We ran DFT-PBEsol on Ti2HgC2 (space group P4mm) (+0.75% uniaxial strain along [110]) and found that its density of states within about 0.2 eV of the Fermi level is 0.302 states/eV per atom.

When Co (Fm-3m) is measured, the C12 is 160 GPa (298 K) and the C44 is 92 GPa (298 K). When Co (cubic close-packed (fcc), nanocrystalline, Fm-3m) is measured, the ordered moment is 1.8 μB (film, 21.6 nm, for Co, 300 K, SQUID magnetometry). We ran DFT-r2SCAN on Co (space group Fm-3m, No. 225) and found that its elastic constant C12 is 177.3 GPa, its elastic constant C44 is 171.1 GPa and its largest spin moment on one atom is 1.870 μB.

When Al₈Co₂MgCa (space group Cmmm, No. 65) (biaxially strained by +2% in the (001) plane) is calculated with DFT-r2SCAN (remark: doubtful: it includes the strain energy of another functional's geometry), the energy relative to the unstrained cell is 12.29 meV/atom.

When MoWSe₃Te (space group P3m1, No. 156) (biaxially strained by +1.6% in the (0001) plane) is calculated with DFT (LDA), the computed band gap is 0.44 eV.